## LiAgTe (lithium silver telluride) (space group #187)
PBEsol results
density of states within about 0.2 eV of the Fermi level: 0.070 states/eV per atom

## Ba3As2O8 (space group #166), at the lattice parameters of Ba3V2O8
DD-r²SCANH+SOC results
calculated band gap: 7.97 eV

## Mg2Cd2STe3 (space group #8), external pressure of 0.5 GPa
r2SCAN results
remark: without LO-TO splitting
highest zone-center phonon: 290 cm⁻¹

## moncheite (platinum ditelluride)
HSE06+D3(BJ) results
density of states within about 0.4 eV of the Fermi level: 0.317 states/eV per atom

## Zr-Ir-Zn compound ZrIr2Zn (space group #123)
r2SCAN results
resistivity from phonons at 300 K (in the basal plane): 11.54 μΩ cm
resistivity from phonons at 300 K (along c): 7.397 μΩ cm
electron-phonon coupling constant λ: 0.139
electrons' mean free path at 300 K: 24.35 nm

## Ag-Pd-Cu-Sn compound Ag3PdCu2Sn2 (space group #38)
PBEsol results
bulk modulus: 120 GPa

## Sr2PdAgN (strontium palladium silver nitride) (space group #123)
r²SCAN+SOC results
volume: 22.5 Å³ per atom

## NbMoS2Se2 (space group #187)
GFN1-xTB (tight binding) results
remark: doubtful: it relaxed to a cell whose proportions differ from the given one's by over 8%; without LO-TO splitting
highest zone-center phonon: 340 cm⁻¹

## Mg3Zn2O5 (magnesium zinc oxide) (space group #166)
PET-OMAD-S (machine-learned potential) results
shear modulus (Hill average): 94.27 GPa
Young's modulus (Hill average): 239.6 GPa
elastic constant C11: 326.7 GPa
elastic constant C12: 106.1 GPa
elastic constant C13: 92.09 GPa
elastic constant C33: 333.4 GPa

## Mo-Ru-Ir-Rh compound Mo2Ru3Ir2Rh (space group #38)
r²SCAN+SOC results
formation energy: -0.25 eV per atom

## SbRh3 (space group #221), biaxial ε_∥ = -2.4%, (001) plane
PBEsol results
volume: 14.5 Å³ per atom

## molybdenum diphosphide (space group #36), -1.5% strain applied along the [100] axis
HSE06 results
density of states within about 0.2 eV of the Fermi level: 0.104 states/eV per atom

## InGaBi2O8 (indium gallium bismuth oxide) (space group #2)
HSE06 results
formation energy: -1.12 eV per atom

## Co-Mn-Al compound Co2MnAl (space group #123)
HSE06 results
magnetic moment: 1.62 μB per atom
experimental value: Co2MnAl (phase not stated): saturation moment per atom = 0.99 μB (5 K, SQUID magnetometry)

## Cs2AgPBr6 (space group #225)
PBEsol results
Poisson's ratio (Hill average): 0.315
longitudinal speed of sound in a polycrystal: 3.133 km/s
transverse speed of sound in a polycrystal: 1.628 km/s
elastic Debye temperature: 174.0 K

## Y-Sc-Cu compound YScCu4 (space group #12)
HSE06 results
remark: without LO-TO splitting
highest zone-center phonon: 253 cm⁻¹

## omega-phase titanium, +1.5% strain applied along the [0001] axis
HSEsol results
calculated band gap: 0.00 eV
experimental value: unstrained Ti (P63/mmc): band gap = 0 eV (a metal, no gap)

## CsSnF2Br (space group Cm)
PBEsol results
lowest optical phonon at the zone centre (negative if imaginary): 46.00 cm⁻¹

## ε-dititanium nitride (space group #136), biaxial ε_∥ = -1%, (110) plane
HSE06 results
density of states within about 0.2 eV of the Fermi level: 0.341 states/eV per atom
energy relative to the unstrained cell: 4.007 meV/atom
mean in-plane stress, positive in tension: -5.507 GPa

## Zr3S2Se4 (space group #146), external pressure of 1.5 GPa
GFN1-xTB (tight binding) results
remark: doubtful: it relaxed to a cell whose proportions differ from the given one's by over 8%
lowest optical phonon at the zone centre (negative if imaginary): 52.07 cm⁻¹

## Ca2BiSbO6 (space group #148)
evGW0@PBEsol results
calculated band gap: 4.10 eV

## In2Ga3BN6 (space group #25)
PET-MAD-S 1.6 (machine-learned potential) results
lowest optical phonon at the zone centre (negative if imaginary): -227.4 cm⁻¹

## LiFePb2O6 (lithium iron lead oxide) (space group #146)
PBEsol+SOC results
density of states within about 0.2 eV of the Fermi level: 0.379 states/eV per atom
largest spin moment on one atom: 1.356 μB
largest orbital moment on one atom, in size: 0.008 μB

## SrZnGaGe2 (space group I-4m2)
optB86b-vdW results
density of states within about 0.2 eV of the Fermi level: 0.300 states/eV per atom